Simulation summary

[r2SCAN meta-GGA] Mg2Si (P-62m, no. 189): lattice constant a = 7.031 Å, lattice constant c = 4.069 Å, density = 2.193 g/cm³, mean distance to the nearest neighbour = 2.729 Å; vs expt.: Mg2Si (fluorite, Fm-3m): density = 1.94 g/cm³ (293 K)
[AM05] ZrCoBi (F-43m), -2% uniaxial strain along [110]: energy relative to the unstrained cell = 4.034 meV/atom, uniaxial stress, positive in tension = -3.316 GPa
[r2SCAN meta-GGA] MoAs (P-6m2, no. 187), uniaxially strained by -1% along [0001]: density of states within about 0.2 eV of the Fermi level = 0.447 states/eV per atom, mean Fermi velocity = 5.463 10⁵ m/s, Drude plasma energy (mean over directions) = 4.921 eV, Drude plasma energy (in the basal plane) = 4.670 eV, Drude plasma energy (along c) = 5.388 eV, resistivity times mean free path, ρλ (mean over directions) = 12.71 10⁻¹⁶ Ω m²
[HSE06 hybrid DFT] NiAs-type NbS (P63/mmc), +1.5% biaxial strain in the (10-10) plane: calculated band gap = 0.0 eV
[r2SCAN meta-GGA] Zn2SnSiAs4 (I-42m, no. 121) (remark: doubtful): electron effective mass = 0.15 electron masses
[r2SCAN meta-GGA] Sc8SiC5 (I-4, no. 82): density = 3.516 g/cm³, mean distance to the nearest neighbour = 2.271 Å, lattice constant a = 7.471 Å, lattice constant c = 7.578 Å, mean distance from C to its 4 nearest neighbours = 2.286 Å, mean distance from Si to its 4 nearest neighbours = 2.508 Å
[DFT (PBEsol)] B2 NiAl: bulk modulus = 174 GPa; vs expt.: bulk modulus = 166 GPa
[HSE06 hybrid DFT] Ra2AuInO4 (P4/mmm): volume = 19 Å³ per atom
[r2SCAN meta-GGA] cubic HfO2 (Fm-3m): volume = 11 Å³ per atom; vs expt.: volume = 11.15 Å³/atom (diffraction)
[HSE06 hybrid DFT] Cs3ClI2 (P-3m1): calculated band gap = 4.9 eV
[HSE06 hybrid DFT] Zn2Hg2SeS3 (P1, no. 1): calculated band gap = 1.6 eV
[AM05] Ti2NbCu (Fm-3m, no. 225), lattice parameters set to Ti2NbPd values: calculated band gap = 0.0 eV
[PET-OMAD-S (machine-learned potential)] Cd3PBr2Cl (Pm, no. 6): lowest optical phonon at the zone centre (negative if imaginary) = 20.03 cm⁻¹
[r2SCAN meta-GGA] WZrSi2 (Imm2): formation energy = -0.2 eV per atom
[r2SCAN meta-GGA] Sr2LuPO6 (Fm-3m): density = 6.750 g/cm³, mean distance to the nearest neighbour = 1.976 Å, lattice constant a = 7.773 Å, mean distance from the P site to its 6 nearest neighbours = 1.726 Å
[LAK] RuPt2Au (P4/mmm): formation energy = 0.0 eV per atom
[HSE06 hybrid DFT] CdZn4S2Te3 (R3m, no. 160), under biaxial strain of +1.6% in the (10-10) plane: strain normal to the (10-10) plane = -1.260 %
[MS2] Cs2TlIrCl6 (Fm-3m) (remark: doubtful: it includes the strain energy of another functional's geometry): formation energy = -1.3 eV per atom
[PET-OMAD-S (machine-learned potential)] NbMoN (P4/nmm, no. 129): lowest optical phonon at the zone centre (negative if imaginary) = 138.2 cm⁻¹
[r2SCAN meta-GGA] AgCuZnSiSe4 (I-4, no. 82) (remark: without LO-TO splitting): highest zone-center phonon = 383 cm⁻¹
[DFT (PBEsol)] AgCuZnSiTe4 (I-4, no. 82): bulk modulus = 55 GPa
[r2SCAN meta-GGA] ordered Zn0.2Cd0.8Se (I-4, no. 82): volume = 27 Å³ per atom
[r2SCAN+D4] Sr2SiO4 (Fddd, no. 70): lowest optical phonon at the zone centre (negative if imaginary) = 65.67 cm⁻¹, mean electronic relative permittivity = 2.913, long-wavelength refractive index (mean over directions) = 1.707; vs expt.: Sr2SiO4 (P21/c): refractive index = 1.756 (at 589 nm, greatest principal value, immersion)
[PET-OMAD-S (machine-learned potential)] YNbN2 (P6_3/mmc, no. 194), under biaxial strain of +4.5% in the (0001) plane, other dimensions fixed: lowest optical phonon at the zone centre (negative if imaginary) = 106.4 cm⁻¹
[HSE06+BSE] BN (F-43m), +1% biaxial strain in the (111) plane, other dimensions held: refractive index at 589 nm with excitons = 2.258; vs expt.: unstrained BN (zincblende, F-43m): refractive index = 2.1
[SevenNet-0 (machine-learned potential)] Mg2Pt3As (R-3m, no. 166): bulk modulus = 135 GPa
[HSE06+D3(BJ)] Sn3S2Se2Te2 (P3m1, no. 156): volume = 25 Å³ per atom
[SevenNet-l3i5 (machine-learned potential)] ordered Cs0.5Rb1.5Te (P-4m2, no. 115): lowest optical phonon at the zone centre (negative if imaginary) = 38.56 cm⁻¹
[DFT-LDA] K3SeO4H (P-43m, no. 215): bulk modulus = 34 GPa
[r2SCAN meta-GGA] RhPt2 (P-3m1, no. 164): density = 18.40 g/cm³, mean distance to the nearest neighbour = 2.724 Å, lattice constant a = 2.761 Å, lattice constant c = 6.741 Å, mean distance from the Rh site to its 12 nearest neighbours = 2.742 Å
[HSE06 hybrid DFT] RhGaS (Pmn2_1, no. 31): calculated band gap = 0.8 eV
[rVV10] SnPtS2Te2 (P2/m, no. 10), uniaxially strained by -2.4% along [100] (remark: doubtful: it relaxed to a cell whose proportions differ from the given one's by over 8%; without LO-TO splitting): highest zone-center phonon = 274 cm⁻¹